formula & space group & case & theory & computed band gap [eV] & lab value \\
\hline
zinc-blende InP & F-43m & - & r2SCANh & 1.6 & band gap 1.29 eV (298 K) \\
rhombohedral aluminium carbide & - & at a pressure of 4 GPa & AM05 & 1.2 & Al4C3 (R-3m) at ambient pressure: band gap 3.0 eV (approximate value) \\
tetragonal ordered Ge₀.₅Si₀.₅C & No. 115 & - & GW (G0W0@PBEsol) & 2.2 & - \\
alpha-quartz silicon dioxide & - & - & r²SCAN & 6.5 & band gap 8.9 eV (α-quartz) \\
cubic ordered PbTe₀.₂₅S₀.₇₅ & No. 221 & - & LDA & 0.0 & - \\
cubic PtRuAgAl & No. 216 & - & GGA-PBEsol & 0.0 & - \\
cubic sodium sulphide & - & - & PBE0 & 4.2 & - \\
half-Heusler lithium zinc phosphide & - & at a pressure of 12 GPa & HSE & 1.7 & LiZnP (half-Heusler, F-43m) at ambient pressure: band gap 2.04 eV \\
hexagonal Nb₂CSn & No. 194 & lattice fixed to that of Nb₂CAs & GGA-PBEsol & 0.0 & unstrained Nb2CSn (P63/mmc): band gap 0 eV (a metal, no gap) \\
LiF & Fm-3m & at 1.5 GPa & r²SCAN & 10.8 & LiF (Fm-3m) at ambient pressure: band gap 13.6 eV (direct, at zone centre) \\
hexagonal ordered Mg₀.₅Zn₀.₅O & No. 187 & - & GGA-PBEsol & 1.2 & Mg0.5Zn0.5O (alloy): band gap 4.5 eV (film, metastable solid solution) \\
trigonal InAl₂N₃ & No. 156 & +3% biaxial strain parallel to (0001), zero out-of-plane strain & HSE & 2.3 & - \\
cubic lead(II) fluoride & - & at a pressure of 15 GPa & GW (G0W0@PBEsol) & 6.3 & PbF2 (cubic, Fm-3m) at ambient pressure: band gap 5.0 eV \\
δ-hafnium mononitride & - & - & GGA-PBEsol & 0.0 & band gap 0 eV (a metal, no gap) \\
Cu2O & Pn-3m & -0.5% biaxial strain in the (001) plane & SCAN & 0.8 & unstrained Cu2O (Pn-3m): band gap 2.2 eV (0 K) \\
tetragonal Ca₂ZnN₂ & No. 139 & - & r²SCAN & 1.0 & band gap 1.6 eV (crystalline Ca2ZnN2, powder) \\